Simulation summary

1. AgInSTe (space group I212121), Al substituting for In, 1 in 8: PBE0 calculated largest energy gap near the Fermi level 1.897 eV, calculated HOMO-LUMO energy gap ΔE_HL 1.897 eV
2. Mo3 S10 Ta2, neutral Mo on the Ta site (site 2 of 2) in a sheet, calculated in a cell of 30 atoms: PBEsol (remark: doubtful: it relaxed to a cell whose proportions differ from the given one's by over 8%) calculated largest energy gap near the Fermi level 1.275 eV, calculated HOMO-LUMO energy gap ΔE_HL 0.000 eV
3. 2H-WSe2 (space group P63/mmc): vdW-DF3-opt2 calculated largest energy gap near the Fermi level 0.991 eV, calculated HOMO-LUMO energy gap ΔE_HL 0.991 eV [measured: band gap 1.22 eV (indirect)]
4. Br4 Fr1 Nb1 O1 (space group C2), neutral missing Br atom (site 1 of 2), calculated in a cell of 35 atoms: RS-DDH calculated largest energy gap near the Fermi level 2.017 eV, calculated HOMO-LUMO energy gap ΔE_HL 1.703 eV, total spin moment per cell 1 μ_B
5. zircon-type scandium vanadate (space group I41/amd): optB88-vdW+U calculated largest energy gap near the Fermi level 2.905 eV, calculated HOMO-LUMO energy gap ΔE_HL 2.905 eV [measured: optical gap 3.49 eV (77 K, lowest band of the luminescence excitation spectrum)]
6. C3NH5Br, I on the Br site in a sheet, with 25% iodine: r²SCAN calculated largest energy gap near the Fermi level 3.800 eV, calculated HOMO-LUMO energy gap ΔE_HL 3.800 eV
7. Al3 As6 Ga4 Sb1 (space group Cm), neutral missing Al atom (site 1 of 3), calculated in a cell of 56 atoms: mBEEF (remark: doubtful) calculated largest energy gap near the Fermi level 0.402 eV
8. lithium oxide (space group P42/mnm): HSE06 calculated largest energy gap near the Fermi level 5.205 eV, calculated HOMO-LUMO energy gap ΔE_HL 5.205 eV [measured: Li2O (Fm-3m): band gap 8.0 eV (single crystal)]
9. Ga1 In2 N8 Sc5 (space group Cm), neutral missing In atom (site 2 of 2), calculated in a cell of 32 atoms: HLE16 calculated largest energy gap near the Fermi level 1.159 eV, calculated HOMO-LUMO energy gap ΔE_HL 0.000 eV
10. Pb1 S2 Sn1 (space group R3m), N on the S site (6-fold site), 1 in every 14 substituted: r2SCAN+rVV10 calculated largest energy gap near the Fermi level 0.359 eV, calculated HOMO-LUMO energy gap ΔE_HL 0.000 eV [measured: undoped Pb1 S2 Sn1 (Pnma): optical gap 1.05 eV]
11. MoSeTe (space group P63mc), Sb substituting for Te, 12.5% Sb: HSE06 (remark: doubtful) calculated largest energy gap near the Fermi level 0.539 eV
12. Ca2HfThBr12 (space group Pmm2): HSE03 calculated largest energy gap near the Fermi level 1.990 eV, calculated HOMO-LUMO energy gap ΔE_HL 1.990 eV